Calculated properties

COS (R3m) (under an applied pressure of 1.5 GPa) was studied in rVV10, where its lowest optical phonon frequency at Γ (imaginary shown as negative) equals 134.0 1/cm. As measured, As2GeZn (I-42d) at ambient pressure has a volume of 22.40 Å³/atom (diffraction). Within PET-MAD-S 1.6+D3(BJ) (machine-learned potential), chalcopyrite As2GeZn (under an applied pressure of 2 GPa) is found to have a mean atomic volume of 21.6 Å^3/atom. Ca6S5Te (C2/m) was studied in r2SCAN meta-GGA (remark: without LO-TO splitting), where its maximum zone-center phonon frequency (no LO-TO splitting) equals 278 1/cm. Within r2SCAN meta-GGA, K2RbS4W (I-42m) is found to have a theoretical bandgap energy of 0.00 eV. Within DFT-LDA, In5AsSb4 (I-4m2) is found to have a theoretical bandgap energy of 0.00 eV. C4PtSi4Sn (P3m1) ((11-20)-plane biaxial strain: +1.5%, cell clamped out of plane) was studied in MS2, where its density of states N(E) averaged over approximately E_F ± 0.2 eV equals 0.152 states/eV per atom. CdSn3 (I4/mmm) was studied in HSE06 hybrid DFT, where its ΔH_f equals 0.15 eV atom⁻¹. Within optB88-vdW, LaNaTe2 (R-3m) is found to have a mean atomic volume of 34.5 Å^3/atom. Within r2SCAN meta-GGA, Ag2InTa (F-43m) is found to have a density of states N(E) averaged over approximately E_F ± 0.2 eV of 0.626 states/eV per atom, an average v_F of 3.353 10⁵ m/s, an unscreened plasma energy averaged over polarisation directions of 3.759 eV and a ρ × λ (directional average) of 15.78 10⁻¹⁶ Ω m². GeIO6Sc (P312) (lattice parameters set to ScPbIO6 values) was studied in MACE-MPA-0 (machine-learned potential) (remark: without LO-TO splitting), where its maximum zone-center phonon frequency (no LO-TO splitting) equals 625 1/cm. Within HSE06 hybrid DFT, BaPtZn (P63/mmc) (+1% uniaxial strain along [11-20]) is found to have a mean atomic volume of 26.5 Å^3/atom. C4CsKNa2 (Pmm2) was studied in GGA-PBEsol, where its bulk modulus equals 25 GPa. Within rVV10+SOC, BiCl6MgTl (P312) (remark: doubtful: it relaxed to a cell whose proportions differ from the given one's by over 8%) is found to have a hole conductivity effective mass (directional harmonic mean) of 2.171 m₀, an isotropic shear modulus μ (Hill approximation) of 6.64 GPa, an E_Hill of 18.04 GPa, an elastic stiffness coefficient c11 of 41.08 GPa and an elastic stiffness coefficient c12 of 26.99 GPa. Within HSE06 hybrid DFT, Mg4SiSn (P4/mmm) is found to have a theoretical smallest direct gap of 0.393 eV. Within HSE06 hybrid DFT, Cr3V2 (I4/mmm) is found to have a mean atomic volume of 11.7 Å^3/atom. CoNiSi2 (P21) was studied in r2SCAN meta-GGA, where its ΔH_f equals -0.46 eV atom⁻¹.